Computed values

PBE run on Ce1 Cl6 Cs2 (Fm-3m, #225) finished: formation energy per atom = -2.1 eV per atom; vs measured: Ce1 Cl6 Cs2 (phase not stated): formation enthalpy = -1974.1 kJ/mol, or -2.2733 eV/atom (298 K)
LDA against the same structure run on RbBiO3 (P3), compare: structure finished: LDA energy above the lower-energy polymorph in the trial report = 28 meV atom⁻¹
r2SCAN run on Al2 H2 Sr1 (P-3m1, #164) finished: bulk modulus K = 45 GPa
r²SCAN+rVV10 run on NaHg2O2I (P6222) finished: atomic volume = 21 Å³/atom; vs measured: volume = 21.50 Å³/atom (diffraction)
DD-r²SCANH with spin-orbit coupling run on NaTaWO6 (Ima2) finished: Eg^dir − Eg (DD-r2SCANH) = 0.34 eV
r2SCAN run on Na2Nb4O11 (C2/m) finished: magnetic moment = 0.0 μB per atom
a learned potential, Reuss's bound at 300 K, on a structure that the potential relaxed and DFT didn't run on B1 Mg3 N3 (P6₃/m, #176) finished: MLIP-predicted bulk modulus (Reuss average) at 300 K = 94.5 GPa
r²SCAN+rVV10 run on Ba1 Mg5 P4 (P2/c, #13) finished: formation energy per atom = -0.9 eV per atom
r2SCAN run on Heusler Pd₂MnGe finished: computed Eg = 0.0 eV
r2SCAN run on L10 CoPd finished: ferromagnetic stabilization energy at fixed geometry = 77.6 meV per magnetic atom, change in E_AFM − EFM per 1% volume expansion = -2.16 meV per magnetic atom, volume change on going from antiparallel to parallel spin order = -0.69 %, FM/AFM ratio of local magnetic moment magnitudes = 1.16
r2SCAN run on Be1 Pd2 (I4/mmm, #139) finished: atomic volume = 12 Å³/atom
r2SCAN run on Mg3ZnO4 (Pm-3m) finished: theoretical density = 4.46 g/cc, energy relative to the most stable decomposition products = 22 meV atom⁻¹, cohesion energy = 4.86 eV per atom
PBE run on Ag1 K1 Te1 (I4/mmm, #139) finished: formation energy per atom = -0.6 eV per atom
r²SCAN+U+rVV10 run on O1 V1 (Pmmn, #59) finished: magnetic moment = 0.0 μB per atom
r²SCAN+U run on Cu3 O6 U1 (R-3, #148) finished: maximum local magnetic moment = 0.57 μ_B, magnetization = 0.00 T, E(lowest non-FM order) − E(FM) = -17 meV per magnetic atom
r2SCAN run on EuPdBi (P63mc) finished: shear modulus of elasticity = 24 GPa, Young's modulus = 65 GPa
r²SCAN+rVV10 run on KC5F3 (P-3) finished: shear modulus of elasticity = 50 GPa, Young's modulus = 123 GPa
r2SCAN run on Ca1 La1 Ni10 (P6/mmm, #191) finished: atomic volume = 14 Å³/atom
r²SCAN+rVV10 run on Br1 Gd1 I1 (R3m, #160) finished: atomic volume = 33 Å³/atom
r²SCAN+rVV10 run on Cd1 Te1 (P6₄22, #181) finished: theoretical density = 6.47 g/cc, energy relative to the most stable decomposition products = 72 meV atom⁻¹, cohesion energy = 2.36 eV per atom; vs measured: Cd1 Te1 (F-43m): cohesive energy = 2.06 eV per atom (heats of formation); Cd1 Te1 (cubic, F-43m): density = 5.85 g/cm³
r²SCAN+U run on Co3 K1 O6 (C2, #5) finished: theoretical density = 3.98 g/cc
r2SCAN run on Cu2 Ni5 Y12 (Imm2, #44) finished: formation energy per atom = -0.2 eV per atom
r²SCAN+rVV10 run on Cs1 Mg1 Se1 Te2 Y1 (Cmcm, #63) finished: atomic volume = 34 Å³/atom
r2SCAN run on Be1 Cu2 Ge1 Se4 (I-42m, #121) finished: theoretical density = 5.36 g/cc, energy relative to the most stable decomposition products = 36 meV atom⁻¹, cohesion energy = 3.63 eV per atom, density of states at the Fermi energy = 0.02 per eV per atom
PBE run on Na3 Nb1 Se4 (P-42₁c, #114) finished: magnetic moment = 0.0 μB per atom
HSE06 run on Cl6 Sc1 Zr1 (Pmma, #51) finished: computed Eg = 0.0 eV
r2SCAN run on Al2 Be1 Ge1 O6 (P2₁, #4) finished: atomic volume = 9 Å³/atom
r²SCAN+D4 run on Cl8 N4 P4 (P-4, #81) finished: atomic volume = 26 Å³/atom; vs measured: Cl8 N4 P4 (Pnma): volume = 23.65 Å³/atom (diffraction)
PBE run on Ag1 Ba1 Er1 S3 (C2/m, #12) finished: theoretical density = 5.71 g/cc, energy relative to the most stable decomposition products = 18 meV atom⁻¹
r2SCAN run on MgFe2Cu6Ge4 (P6/mmm) finished: computed Eg = 0.0 eV
HSE06 run on RbNaY2Te4 (R-3m) finished: computed lowest direct bandgap = 3.00 eV
r²SCAN+rVV10 run on Au1 Bi1 Rb2 (Cmcm, #63) finished: theoretical density = 6.28 g/cc, energy relative to the most stable decomposition products = -28 meV atom⁻¹, cohesion energy = 2.49 eV per atom